crystal; space group; case; theory; remark; result; measured
AlB2-type CrB2; P6/mmm, hexagonal; -; LDA; -; "density of states within about 0.4 eV of the Fermi level 0.871 states/eV per atom; largest spin moment on one atom 0.000 μB"; ordered moment = 0.5 μB (hexagonal C32 (AlB2-type), single crystal, for Cr, neutron scattering)
La4InCl5; P-1; Se substituting for Cl (site 2 of 3), 1 in 20; LDA; -; density of states within about 0.4 eV of the Fermi level 0.433 states/eV per atom; -
Mo3Se3I; R-3, rhombohedral; neutral selenium on the iodine site, 28-atom cell; r2SCAN+SOC; -; density of states within about 0.4 eV of the Fermi level 0.517 states/eV per atom; -
YPt2Al3; P6/mmm, hexagonal; nickel atom occupying an aluminum lattice site, 1 in 18; HSE; -; density of states within about 0.4 eV of the Fermi level 0.333 states/eV per atom; -
Sc4AgZn2In; R-3m; Ga substituting for Zn, 1 in 8; GGA-PBEsol; -; density of states within about 0.4 eV of the Fermi level 0.860 states/eV per atom; -
Zr4AlC3; P6_3/mmc, hexagonal; neutral vacant carbon site (site 1 of 2), 48-atom cell; v2-sregTM; -; density of states within about 0.4 eV of the Fermi level 0.311 states/eV per atom; -
Y3AlO; R-3m, rhombohedral; iron atom occupying an aluminum lattice site, 1 in 7; HSE; -; "density of states within about 0.4 eV of the Fermi level 0.459 states/eV per atom; spin polarisation near the Fermi level -3.76 %; largest spin moment on one atom 3.333 μB"; -
LaYPt2; Amm2; Zr substituting for La, 1 in 6; GAM; doubtful: it relaxed to a cell whose proportions differ from the given one's by over 8%; density of states within about 0.4 eV of the Fermi level 0.730 states/eV per atom; -
NiIr2Si2; C2/m, monoclinic; -; r²SCAN; -; "density of states within about 0.4 eV of the Fermi level 0.438 states/eV per atom; shear modulus (Hill average) 47.97 GPa; Young's modulus (Hill average) 134.6 GPa; Poisson's ratio (Hill average) 0.403; longitudinal speed of sound in a polycrystal 4.881 km/s; transverse speed of sound in a polycrystal 1.969 km/s"; -
MoVSe2Te2; P3m1; Cr substituting for V, 1 in 4; rVV10; -; "density of states within about 0.4 eV of the Fermi level 0.353 states/eV per atom; spin polarisation near the Fermi level -27.59 %; net spin moment of the cell 2.437 μB; largest spin moment on one atom 1.862 μB"; -
RhNi; I4_1/amd, tetragonal; neutral hydrogen interstitial defect, 36-atom cell; BEEF-vdW; -; density of states within about 0.4 eV of the Fermi level 1.626 states/eV per atom; -
Ca2MnAlO5; Ima2, orthorhombic; -; r2SCAN+rVV10; -; "density of states within about 0.4 eV of the Fermi level 0.072 states/eV per atom; spin polarisation near the Fermi level 100 %; largest spin moment on one atom 3.470 μB"; -